Calculated properties

Compound, Space group, System, Method, Remark, Result, experiment
NaLiSe, "P4/nmm, tetragonal", -, LDA, doubtful, hole effective mass (harmonic mean over directions) 0.552 mₑ, -
MnGa, P213, at 10 GPa, PBEsol, -, magnetic moment 0.8 μB per atom, -
Ta₂NbRh₉, "P3̄m1, trigonal", -, r²SCAN, -, lowest Γ-point phonon frequency excluding acoustic modes (imaginary reported as negative) 97.65 cm-1, -
skippenite (Bi₂Se₂Te), "R3̄m, rhombohedral", "+1.5% biaxial strain in the (0001) plane, other dimensions held", LDA (VWN), -, calculated lowest direct bandgap 0.584 eV, "unstrained Bi2Se2Te (alloy, R-3m): band gap = 0.25 eV (ARPES at 10-80 K)"
Hf₃TiN₄, "P4/mmm, tetragonal", -, optB88-vdW, -, E_f -1.9 eV atom⁻¹, -
Ta₂WMo, "Fm3̄m, cubic", -, LDA (VWN), -, calculated VBM–CBM gap 0.0 eV, -
KBiSeTe, "R3m, rhombohedral", -, PET-MAD-S 1.6 (machine-learned potential), -, bulk modulus B 29 GPa, -
CsRbBi₂S₄, "C2, monoclinic", +2.4% shear strain between [100] and [010], HSE06, -, calculated VBM–CBM gap 2.6 eV, -
Hf₄AsN₂S, "P6̄m2, hexagonal", -, HISS, -, density of states within about 0.2 eV of the Fermi energy 0.314 states/eV per atom, -
rhombohedral KNbO₃, "R3m, rhombohedral", "+2% biaxial strain in the (11-20) plane, other dimensions held", r2SCAN+D3(BJ), -, calculated VBM–CBM gap 2.9 eV, -
Sc₃GaN₄, "Pmmn, orthorhombic", on the lattice of Sc3InN4, PBEsol, -, "mean nearest-neighbour distance 2.228 angstrom; ⟨dNN⟩ (Ga site, 6-fold coordination) 2.216 angstrom", -
Ti₄Zn, "I4/mmm, tetragonal", +2.4% biaxial strain in the (100) plane, AM05, -, density of states within about 0.2 eV of the Fermi energy 1.187 states/eV per atom; strain-induced change in total energy 10.66 meV per atom; avg. in-plane stress (+ = tension) 4.448 GPa, -